DFT results

SrNiSi₂ (space group R3m, rhombohedral) / r²SCAN / lattice parameter along the a axis 3.912 Å / c 17.46 Å / volumetric mass density 4.359 g/cm³ / mean NN distance 2.540 Å
CdAlSiN₃ (space group P2₁, monoclinic), ε_biax = -1.5% in the (100) plane / HSE06 / lattice parameter along the a axis 5.581 Å / b-axis length 4.974 Å / c 5.595 Å / volumetric mass density 5.235 g/cm³ / mean NN distance 1.837 Å / distance from aluminum to the closest atom in its first coordination shell 1.846 Å
RbKCd₂As₂ (space group P4mm, tetragonal) / r²SCAN / lattice parameter along the a axis 4.604 Å / c 8.126 Å / volumetric mass density 4.813 g/cm³ / mean NN distance 3.032 Å
GaAl3PAs3 (space group P3m1) / r²SCAN / lattice parameter along the a axis 3.968 Å / c 13.05 Å / volumetric mass density 3.792 g/cm³ / mean NN distance 2.423 Å
GaAl₄N₂P₃ (space group I4̄m2, tetragonal) / r²SCAN / lattice parameter along the a axis 3.577 Å / c 24.57 Å / volumetric mass density 3.154 g/cm³ / mean NN distance 2.120 Å / distance from gallium to the closest atom in its first coordination shell 2.291 Å / longest Ga–neighbour distance in the first coordination sphere 2.291 Å
Zn₃PI₃ (space group Pm, monoclinic) / r²SCAN / lattice parameter along the a axis 6.915 Å / b-axis length 4.139 Å / c 7.347 Å / volumetric mass density 4.800 g/cm³ / mean NN distance 2.472 Å / ∠(a, c) of the conventional cell 90.12 deg [experiment: Zn3PI3 (disordered defect zincblende, F-43m): density = 4.87 g/cm³]
IrRhPt₁₀ (space group C2/m, monoclinic), ε_biax = +4.5% in the (001) plane / r²SCAN / lattice parameter along the a axis 8.177 Å / b-axis length 8.179 Å / c 5.906 Å / volumetric mass density 20.12 g/cm³ / mean NN distance 2.739 Å / distance from iridium to the closest atom in its first coordination shell 2.730 Å
silver astatide (space group F4̄3m, cubic) / r²SCAN / lattice parameter along the a axis 6.763 Å / volumetric mass density 6.827 g/cm³ / mean NN distance 2.928 Å
BeZn₃Te₄ (space group I4̄2m, tetragonal) / r²SCAN / lattice parameter along the a axis 6.001 Å / c 11.98 Å / volumetric mass density 5.508 g/cm³ / mean NN distance 2.534 Å / mean interatomic distance between tellurium and its 4 nearest neighbouring atoms 2.599 Å
Ti₂TaAl₃ (space group P2/m, monoclinic) / r²SCAN / lattice parameter along the a axis 3.981 Å / b-axis length 4.080 Å / c 6.289 Å / volumetric mass density 6.127 g/cm³ / mean NN distance 2.807 Å / mean interatomic distance between tantalum and its 12 nearest neighbouring atoms 2.838 Å
Rb4SSe (space group P4/mmm) / r²SCAN / lattice parameter along the a axis 5.589 Å / c 7.920 Å / volumetric mass density 3.040 g/cm³ / mean NN distance 3.404 Å / distance from rubidium to the closest atom in its first coordination shell 3.393 Å / longest Rb–neighbour distance in the first coordination sphere 4.071 Å
CdBeSSe (space group Pmn21), +0.8% biaxial strain in the (001) plane / r²SCAN / lattice parameter along the a axis 3.883 Å / b-axis length 6.914 Å / c 6.284 Å / volumetric mass density 4.576 g/cm³ / mean NN distance 2.245 Å / distance from beryllium to the closest atom in its first coordination shell 2.081 Å
HfTi2AlB (space group P4/mmm) / r²SCAN / lattice parameter along the a axis 4.289 Å / c 4.492 Å / volumetric mass density 6.270 g/cm³ / mean NN distance 2.342 Å
Sc2S (space group P63mc) / r²SCAN / lattice parameter along the a axis 3.539 Å / c 11.45 Å / volumetric mass density 3.262 g/cm³ / mean NN distance 2.551 Å
SnGe₇Si₄ (space group P1, triclinic), ε_biax = -0.8% in the (001) plane / r²SCAN / lattice parameter along the a axis 6.881 Å / b-axis length 6.881 Å / c 6.949 Å / volumetric mass density 4.565 g/cm³ / mean NN distance 2.402 Å / distance from tin to the closest atom in its first coordination shell 2.556 Å
GeBi2Te4 (space group R-3m), -0.75% uniaxial strain along [1-100] / r²SCAN+rVV10 / lattice parameter along the a axis 4.311 Å / c 42.10 Å / volumetric mass density 7.326 g/cm³ / mean NN distance 3.020 Å / distance from tellurium to the closest atom in its first coordination shell 2.988 Å / longest Te–neighbour distance in the first coordination sphere 3.258 Å [experiment: unstrained GeBi2Te4 (trigonal, R-3m): a = 4.318, c = 41.259 Å (XRD), density = 7.512 g/cm³ (X-ray density)]
CsRb3H4Se4 (space group P1), -2% uniaxial strain along [100] / r²SCAN / lattice parameter along the a axis 7.106 Å / b-axis length 7.267 Å / c 7.798 Å / volumetric mass density 3.241 g/cm³ / mean NN distance 2.027 Å / distance from rubidium to the closest atom in its first coordination shell 3.085 Å
Ga3AlN4 (space group R3m), -1.6% uniaxial strain along [11-20] / HSE06 / lattice parameter along the a axis 3.158 Å / c 31.00 Å / volumetric mass density 5.496 g/cm³ / mean NN distance 1.915 Å / distance from gallium to the closest atom in its first coordination shell 1.929 Å / longest Ga–neighbour distance in the first coordination sphere 1.957 Å
MgIn₂SeSTe₂ (space group P1, triclinic) / r²SCAN / lattice parameter along the a axis 6.059 Å / b-axis length 6.209 Å / c 7.283 Å / volumetric mass density 4.630 g/cm³ / mean NN distance 2.590 Å
InBN₂ (space group P4̄m2, tetragonal) / r²SCAN / lattice parameter along the a axis 2.934 Å / c 4.660 Å / volumetric mass density 6.361 g/cm³ / mean NN distance 1.784 Å / distance from boron to the closest atom in its first coordination shell 1.675 Å / longest B–neighbour distance in the first coordination sphere 1.675 Å
BaMg₂As₂O₈ (space group R3̄, rhombohedral), pressurized to 4.5 GPa / r²SCAN / lattice parameter along the a axis 4.967 Å / c 22.17 Å / volumetric mass density 4.879 g/cm³ / mean NN distance 1.828 Å / distance from magnesium to the closest atom in its first coordination shell 2.032 Å / longest Mg–neighbour distance in the first coordination sphere 2.066 Å
YCo₂B₂ (space group Fddd, orthorhombic) / r²SCAN / lattice parameter along the a axis 5.595 Å / b-axis length 8.654 Å / c 9.818 Å / volumetric mass density 6.382 g/cm³ / mean NN distance 2.113 Å
A15 Nb₃Te / PBEsol / lattice parameter along the a axis 5.226 Å / volumetric mass density 9.454 g/cm³ / mean NN distance 2.690 Å / mean interatomic distance between tellurium and its 12 nearest neighbouring atoms 2.921 Å [experiment: a = 5.261 Å]
GeClBr (space group C2/m, monoclinic) / r²SCAN+rVV10 / lattice parameter along the a axis 12.18 Å / b-axis length 3.904 Å / c 7.422 Å / volumetric mass density 3.595 g/cm³ / mean NN distance 2.461 Å / ∠(a, c) of the conventional cell 100.2 deg
Zn₅S₃Se₂ (space group R3m, rhombohedral) / r²SCAN / lattice parameter along the a axis 3.886 Å / c 47.73 Å / volumetric mass density 4.636 g/cm³ / mean NN distance 2.362 Å
Ag₂CdGeS₂Te₂ (space group C2, monoclinic) / HSE06 / lattice parameter along the a axis 13.51 Å / b-axis length 5.977 Å / c 5.963 Å / volumetric mass density 5.458 g/cm³ / mean NN distance 2.459 Å / ∠(a, c) of the conventional cell 114.5 deg
WPd₃ (space group I4/mmm, tetragonal), ε_[110] = +1%, uniaxial / r²SCAN / lattice parameter along the a axis 3.865 Å / c 7.940 Å / volumetric mass density 14.09 g/cm³ / mean NN distance 2.717 Å / distance from palladium to the closest atom in its first coordination shell 2.717 Å / longest Pd–neighbour distance in the first coordination sphere 2.770 Å
gallium tantalate (space group Cmmm, orthorhombic), ε_[100] = +3%, uniaxial / r²SCAN / lattice parameter along the a axis 6.679 Å / b-axis length 6.668 Å / c 3.016 Å / volumetric mass density 7.779 g/cm³ / mean NN distance 1.998 Å / distance from tantalum to the closest atom in its first coordination shell 1.988 Å
ZnCd₂C₃N₆ (space group C2/m, monoclinic), ε_biax = -1% in the (010) plane / r²SCAN / lattice parameter along the a axis 5.907 Å / b-axis length 10.46 Å / c 5.122 Å / volumetric mass density 4.664 g/cm³ / mean NN distance 1.491 Å / distance from cadmium to the closest atom in its first coordination shell 2.340 Å
YOF (space group P4/nmm) / r²SCAN / lattice parameter along the a axis 3.399 Å / c 6.047 Å / volumetric mass density 5.891 g/cm³ / mean NN distance 2.279 Å / mean interatomic distance between oxygen and its 5 nearest neighbouring atoms 2.423 Å [experiment: YOF (phase not stated): density = 5.18 g/cm³]
zinc silicon nitride (space group R3m, rhombohedral), pressurized to 3 GPa / r²SCAN / lattice parameter along the a axis 3.040 Å / c 15.48 Å / volumetric mass density 4.887 g/cm³ / mean NN distance 1.768 Å / distance from nitrogen to the closest atom in its first coordination shell 1.639 Å / longest N–neighbour distance in the first coordination sphere 2.087 Å
InSiTe3 (space group P-31m), +1.6% biaxial strain in the (0001) plane / HSE06+D3 / lattice parameter along the a axis 7.162 Å / c 7.231 Å / volumetric mass density 5.435 g/cm³ / mean NN distance 2.573 Å / distance from tellurium to the closest atom in its first coordination shell 2.514 Å / longest Te–neighbour distance in the first coordination sphere 2.514 Å